Q: What does MACE-MPA-0+D3(BJ) (machine-learned potential) give for Sb₄O₂S₂TeSe (space group P1)?
A: The volume is 23 Å3/atom.

Q: What does GGA-PBEsol give for Ni₃PdSn₃ (space group Cm)?
A: The density of electronic states g(E) within roughly 0.2 eV on either side of the Fermi level is 0.608 states/eV per atom.

Q: What does HSEsol give for FeGe₂ (iron digermanide) (space group C2/m)?
A: The theoretical E_gap is 0.0 eV.
Experimentally, FeGe2 (I4/mcm) has a band gap of 0 eV (metallic, no gap).

Q: What does HISS give for Xe (xenon) (space group Im3̄m)?
A: The theoretical lowest direct bandgap is 7.852 eV and the median optical transition energy is 11.65 eV.
When Xe (solid, Fm-3m) is measured, the band gap is 9.28 eV (exciton absorption spectrum).